In experiments on C10H14O4Pt (P-1) at ambient pressure, the volume is 9.54 Å³/atom (200 K, diffraction). r2SCAN+D3(BJ) predicts that C10H14O4Pt [P-1] (at 4 GPa) has an atomic volume of 8 Å³/atom.
optPBE-vdW predicts that SrCrO₂ [P4/mmm] (biaxially strained by +1% in the (100) plane) has an atomic volume of 14 Å³/atom.
DFT-HSE06 gives Na₂BaSrB₂O₆ [Cm] (biaxially strained by +2% in the (100) plane) an atomic volume of 13 Å³/atom.
DFT-PBEsol predicts that Hg3ZnS2Se2 [P3m1] (+1% uniaxial strain along [1-100]) has an atomic volume of 26 Å³/atom.